First-principles data

Crystal, Symmetry, System, Functional, Cell volume per atom [A^3/atom], experiment
MoSrF6, "P312, #149", +1.6% biaxial strain in the (11-20) plane, PET-OMat-S (machine-learned potential), 18.0, -
HgRh2Ca2, "Immm, #71", -, HISS, 21.6, -
wurtzite ZnTe, P63mc, -, PET-OMat-S (machine-learned potential), 29.6, volume 27.59 Å³/atom (diffraction)
Ag2CaBaP2, "P-3m1, #164", -, DFT (PBEsol), 22.4, -
H3F2, "P1, #1", -, rVV10, 11.2, -
CuNO3 (copper(I) nitrate), "R-3c, #167", -, MACE-MPA-0+D3(BJ) (machine-learned potential), 10.3, -
Pb2AuNi, "P-3m1, #164", -, DFT (r2SCAN), 21.9, -
LaCaNO, "R3m, #160", -, DFT (r2SCAN), 16.6, -